DFT results

With r2SCAN, we obtain for Ti10RhSb5 [I422] a N(EF) including spin-orbit coupling of 0.71 per eV per atom. With r2SCAN, we obtain for orthorhombic Au5Al2Bi [Immm, No. 71] (remark: elastically unstable) an elastic constant C44 of -32.1 GPa, an elastic constant C55 of 9.5 GPa and an elastic constant C66 of 17.6 GPa. With r2SCAN, we obtain for WC-type CrC an EFG Vzz (Cr) of -3.89 ×10²¹ V/m², a (Vxx − Vyy)/Vzz at the Cr site of 0.00, a size of the Cr NMR quadrupolar coupling CQ of 14.1 MHz, a Cr NQR frequency ν_NQR (highest line) of 7.05 MHz, an EFG Vzz (C) of -0.13 ×10²¹ V/m² and a (Vxx − Vyy)/Vzz at the C site of 0.00. With r2SCAN, we obtain for orthorhombic Nb5Pd [Cmmm, No. 65] a volume-normalized absorption cross section of a small nanosphere in water (400–700 nm) of 12 μm²/μm³ and a volume-normalized absorption cross section of a small nanosphere in water (700–1350 nm) of 2.6 μm²/μm³. Calculations on orthorhombic Sc3Cu [Immm, No. 71] with r2SCAN yield a Sc 3d contribution to N(EF) in states per eV per Sc atom of 0.99 and a Cu 3d contribution to N(EF) in states per eV per Cu atom of 0.14. Calculations on cubic CaCeReH6 [F-43m, No. 216] with r2SCAN yield an E above hull of 0.0 meV atom⁻¹, a cohesive energy (E_coh) of 3.67 eV/atom, a density ρ of 6.22 g/cm3 and a ΔHf (incl. SOC) of -0.597 eV/atom. With r2SCAN, we obtain for spinel Y2MgS4 [Fd-3m] a pressure derivative of the band gap of -21.6 meV/GPa, a calculated bandgap volume deformation potential αV of 1.44 eV, a calculated rate of change of the minimum vertical gap with the natural logarithm of volume of 1.44 eV and an incompressibility K of 66.7 GPa. With r2SCAN, we obtain for orthorhombic Ce3Pt5Si [Imma, No. 74] a g(EF) of 1.07 per eV per atom. Calculations on Tl2AmP2S7 [C2/m] with r²SCAN+rVV10 yield a ΔEf of -0.80 eV/atom. Calculations on monoclinic PbP7 [P21/c, No. 14] with r2SCAN yield an electron effective mass of 0.71 mₑ. With r2SCAN, we obtain for tetragonal Sr2PtGa4Sn2 [I4/mmm, No. 139] a volume of 23.0 A^3/atom. With r²SCAN+U, we obtain for tetragonal Ag2Co2F7 [I41/amd, No. 141] an Ag 4d contribution to N(EF) in states per eV per Ag atom of 0.96, a Co 3d contribution to N(EF) in states per eV per Co atom of 1.18 and a F 2p contribution to N(EF) in states per eV per F atom of 0.16. In experiments on Yb7Au3 (P63mc), the volume is 30.34 Å³/atom (diffraction). With r2SCAN, we obtain for hexagonal Yb7Au3 [P63mc, No. 186] a volume of 28.4 A^3/atom. With r²SCAN+rVV10, we obtain for monoclinic Na2CaNpBr8 [P2/m, No. 10] a me* along b of 6.8 mₑ and an electron effective mass at 16° from [101] of 26 mₑ. Calculations on tetragonal La2Bi2OS4F [P-4m2, No. 115] with r2SCAN yield an interband ε2 at 3 eV of 5.0 and an interband ε2 at 5 eV of 7.2. Calculations on triclinic C20H34N2NiO4P2S4 [P-1, No. 2] with r²SCAN+rVV10 shifted to the HSE06 gap yield a direct absorption onset at α = 1 μm⁻¹ of 3.72 eV, a calculated E_onset − Eg of 0.16 eV, a direct absorption onset at α = 10 μm⁻¹ of 4.51 eV, an absorption coefficient at 589 nm from direct transitions of 0.00 per μm and a limiting efficiency of a 0.5-micrometre-thick solar cell based on the direct absorption spectrum of 0.3 %.